Zr2Co (I4/mcm, #140) was studied in revTPSS, where its average volume per atom equals 18 Å3/atom. Experimentally, it has a volume of 18.62 Å³/atom (diffraction).
CsCl-type thallium iodide was studied in AM05, where its average volume per atom equals 37 Å3/atom. In experiments on it, the volume is 36.99 Å³/atom (diffraction).